Simulation summary

Experiment gives Sn (Fd-3m) a volume of 34.19 Å³/atom (diffraction). alpha-tin was studied in PBE, where its cell volume per atom equals 37.3 Å³ per atom.
LaCo2B2 (space group I4/mmm) (+3% uniaxial strain along [001], other dimensions held) was studied in PBEsol, where its average DOS within approximately ±0.2 eV of the Fermi level equals 0.449 states/eV per atom, its direction-averaged Drude plasma frequency equals 3.827 eV, its in-plane Drude plasma frequency equals 3.588 eV, its bare c-axis plasma frequency ω_p,c equals 4.264 eV, its mean ρ_0 × λ over crystal directions equals 13.89 10⁻¹⁶ Ω m² and its in-plane ρ_0 × λ (⊥ c) equals 15.50 10⁻¹⁶ Ω m².
Within optB88-vdW, calcium digermanide (CaGe2) (space group I4/mmm) is found to have an average DOS within approximately ±0.2 eV of the Fermi level of 0.505 states/eV per atom and a ⟨v_F⟩ of 5.371 10⁵ m/s.
ZrSiC2 (space group P3m1) was studied in r2SCAN+rVV10 (remark: doubtful: it includes the strain energy of another functional's geometry), where its formation enthalpy equals -0.13 eV atom⁻¹.
As measured, unstrained AlN (P63mc) has a volume of 10.43 Å³/atom (diffraction). Within PBE, wurtzite aluminum nitride (+1.2% uniaxial strain along [1-100]) is found to have a cell volume per atom of 10.8 Å³ per atom.
TaWN (space group P3m1) was studied in r2SCAN, where its elastic constant C13 equals 302.2 GPa, its elastic constant C33 equals 405.0 GPa, its elastic constant C44 equals 74.55 GPa, its direction-averaged Drude plasma frequency equals 7.202 eV, its in-plane Drude plasma frequency equals 6.802 eV and its bare c-axis plasma frequency ω_p,c equals 7.942 eV.
Experiment gives La (Fm-3m) a volume of 37.03 Å³/atom (diffraction). hexagonal close-packed lanthanum was studied in r2SCAN, where its cell volume per atom equals 37.9 Å³ per atom.
As measured, Ga3P2Sb (alloy, F-43m) has a band gap of 1.7 eV (film, spectroscopic ellipsometry). Ga3P2Sb (space group I-4m2) (on the lattice of Ga3P2As) was studied in PBEsol+D3, where its theoretical smallest valence-to-conduction band gap at the same k-point equals 0.540 eV.